Calculations on RuSe2 (space group P63/mmc) with PBE+D3(BJ) yield a volume per atom of 19.6 A^3/atom. Measurements on RuSe2 (Pa-3) find a volume of 17.41 Å³/atom (diffraction). With DFT-PBEsol, we obtain for monoclinic Pd7Se2 (space group #14) (-1.2% biaxial strain in the (010) plane) a volume per atom of 15.2 A^3/atom. In experiments on unstrained Pd7Se2 (P21/c), the volume is 15.46 Å³/atom (diffraction). Calculations on TiTaNb2Co8 (space group R3m) with PET-OMat-S (machine-learned potential) yield a volume per atom of 12.5 A^3/atom. With MACE-MPA-0 (machine-learned potential), we obtain for trigonal ordered CdS0.75Te0.25 (space group #156) a volume per atom of 28.7 A^3/atom. With DFT-PBE, we obtain for orthorhombic ZrSi2O6 (space group #21) (-1% uniaxial strain along [100]) a volume per atom of 17.4 A^3/atom. Calculations on rock-salt zinc(II) oxide (space group #225) with SevenNet-l3i5+D3(BJ) (machine-learned potential) yield a volume per atom of 10.0 A^3/atom. In experiments on ZnO (P63mc), the volume is 11.90 Å³/atom (293 K, diffraction). With MACE-MPA-0 (machine-learned potential), we obtain for orthorhombic Bi2TiFeO6 (space group #38) a volume per atom of 16.0 A^3/atom. Calculations on wurtzite aluminium phosphide (+1% uniaxial strain along [1-100]) with DFT-PBEsol yield a volume per atom of 20.9 A^3/atom. Calculations on monoclinic SnWO5 (space group #6) with DFT-PBEsol yield a volume per atom of 13.6 A^3/atom. Calculations on trigonal Ag5LiF6 (space group #164) (-3% biaxial strain in the (0001) plane) with PET-MAD-S 1.6 (machine-learned potential) yield a volume per atom of 12.7 A^3/atom. Calculations on In4Ga4P5As3 (space group P1) with DFT-PBE yield a volume per atom of 24.6 A^3/atom. Calculations on orthorhombic sodium metasilicate (Na2SiO3) (space group #36) (+2% biaxial strain in the (010) plane) with PET-OMAD-S (machine-learned potential) yield a volume per atom of 13.3 A^3/atom. When unstrained Na2SiO3 (Cmc21) is measured, the volume is 12.58 Å³/atom (diffraction). With PET-OMAD-S (machine-learned potential), we obtain for monoclinic CuCo2AlO4 (space group #12) (+1.5% biaxial strain in the (001) plane) a volume per atom of 9.9 A^3/atom. Calculations on monoclinic AuAg (space group #6) with MACE-MPA-0 (machine-learned potential) yield a volume per atom of 18.0 A^3/atom. Calculations on CoAuCu2Sn4 (space group P2/m) with DFT-PBEsol yield a volume per atom of 18.8 A^3/atom. With DFT-PBEsol, we obtain for IrCo (space group R-3m) a volume per atom of 12.4 A^3/atom. Calculations on monoclinic ordered PbSe0.5Te0.5 (space group #6) (-1.5% biaxial strain in the (010) plane) with PET-MAD-S 1.6 (machine-learned potential) yield a volume per atom of 31.9 A^3/atom. Calculations on triclinic KLi4NbO5 (space group #2) (+3% biaxial strain in the (001) plane) with DFT-PBEsol yield a volume per atom of 11.3 A^3/atom. With DFT (r2SCAN), we obtain for orthorhombic PtNiGe2 (space group #26) (-3% uniaxial strain along [001]) a volume per atom of 14.7 A^3/atom. With DFT-PBE, we obtain for monoclinic K2PbSiTe4 (space group #12) (-0.75% biaxial strain in the (001) plane) a volume per atom of 33.9 A^3/atom. With DFT-PBE, we obtain for B82 Ni2In (at 6 GPa) a volume per atom of 13.6 A^3/atom. Measurements on Ni2In (P63/mmc) at ambient pressure find a volume of 12.97 Å³/atom (diffraction). With SCAN, we obtain for fcc Ir (space group Fm-3m) a volume per atom of 13.6 A^3/atom. In the lab, Ir (Fm-3m) shows a volume of 14.15 Å³/atom (diffraction). Calculations on gallium-I (-2% uniaxial strain along [010]) with PET-OMat-S (machine-learned potential) yield a volume per atom of 20.1 A^3/atom. As measured, unstrained Ga (Cmce) has a volume of 19.59 Å³/atom (diffraction). With DFT (r2SCAN), we obtain for ZrTi3N4 (space group Cmmm) (-0.8% biaxial strain in the (001) plane) a volume per atom of 10.1 A^3/atom.